Simulation summary

r2SCAN+rVV10 run on triclinic FeSb3C8N8H20F24 [#1] (remark: the magnetic order is undecided) finished: net moment = 0.05 μB/atom
DFT (r2SCAN) run on orthorhombic Ba3Lu2O6 [#64], (010) slab finished: surface energy = 0.67 J/m2
r2SCAN+rVV10 run on hexagonal BaAg [#194] finished: volume = 40.9 Å³/atom; vs expt.: BaAg (Pnma): volume 35.86 Å³/atom (diffraction)
r2SCANh run on Bi3CuGe6O18 [P1] finished: calculated least direct gap = 1.88 eV, density = 5.73 g/cm³, energy above competing phases = 95 meV/atom